Computed values

InNi₆Pd₈ (Fmmm, orthorhombic); DFT (r2SCAN); G-modulus 60 GPa; Young's modulus 163 GPa
KNb₆Te₈ (P3̄, trigonal); r2SCAN+rVV10; G-modulus 45 GPa; Young's modulus 112 GPa
In2AlAsSe3 (Cm); r2SCAN+rVV10; G-modulus 21 GPa; Young's modulus 52 GPa
O₂₄Tm₃Y₁₃ (P1, triclinic); DFT (r2SCAN); G-modulus 68 GPa; Young's modulus 177 GPa
AlC₄Cr₅ (P6₃/mmc, hexagonal); DFT-PBEsol; G-modulus 111 GPa; Young's modulus 279 GPa
Fe₃N (C222₁, orthorhombic); DFT (r2SCAN); G-modulus 75 GPa; Young's modulus 197 GPa; vs expt.: Fe3N (ε, P6322): shear modulus = 78 GPa, Young's modulus = 203 GPa
FeGa₂Rh₃TiZn (Pmm2, orthorhombic); DFT (r2SCAN); G-modulus 77 GPa; Young's modulus 204 GPa
Mg3B6C8 (P63); DFT (r2SCAN); G-modulus 101 GPa; Young's modulus 250 GPa
Ca₇O₁₄SrV₆ (R3̄, rhombohedral); r2SCAN+U; G-modulus 90 GPa; Young's modulus 222 GPa
baddeleyite-type HfO₂; DFT (r2SCAN); G-modulus 103 GPa; Young's modulus 265 GPa; vs expt.: shear modulus = 109.2 GPa (powder, sonic resonance at room temperature), Young's modulus = 240 GPa (monoclinic, 298 K)
As₂S₅ (Fdd2, orthorhombic); r2SCAN+rVV10; G-modulus 7 GPa; Young's modulus 17 GPa
Co₃CrLi₄O₈ (R3̄m, rhombohedral); r2SCAN+U; G-modulus 100 GPa; Young's modulus 248 GPa
HgNiO₂ (R3̄m, rhombohedral); r2SCAN+U; G-modulus 27 GPa; Young's modulus 75 GPa
Hf4Ta2C3N2 (R-3m); DFT (r2SCAN); G-modulus 179 GPa; Young's modulus 439 GPa
LiPSSn (Pca2₁, orthorhombic); DFT (r2SCAN); G-modulus 21 GPa; Young's modulus 53 GPa
GeHf₃Si (Cmmm, orthorhombic); DFT (r2SCAN); G-modulus 99.2 GPa; Young's modulus 243 GPa
Fe₂Pd₄Sn₅Ti₂Zr₃ (P4₂/nmc, tetragonal); DFT (r2SCAN); G-modulus 60 GPa; Young's modulus 156 GPa
Dy₂MgS₄ (Fd3̄m, cubic); DFT-PBEsol; G-modulus 23 GPa; Young's modulus 63 GPa
Hg₂I₂Se₂Zn (C2, monoclinic); DFT (r2SCAN); G-modulus 8 GPa; Young's modulus 22 GPa
Li3CaCuTe3 (R3m); r2SCAN+rVV10; G-modulus 23 GPa; Young's modulus 58 GPa
Ni8Pt (I4/mmm); DFT (r2SCAN); G-modulus 104 GPa; Young's modulus 271 GPa
NaCaNb3Te3O18 (P-3m1); DFT (r2SCAN); G-modulus 88.8 GPa; Young's modulus 207 GPa
FeMoO₃ (R3̄, rhombohedral); r2SCAN+U; G-modulus 71 GPa; Young's modulus 187 GPa
AlNaTe₂ (C2/c, monoclinic); DFT (r2SCAN); G-modulus 10.2 GPa; Young's modulus 25.6 GPa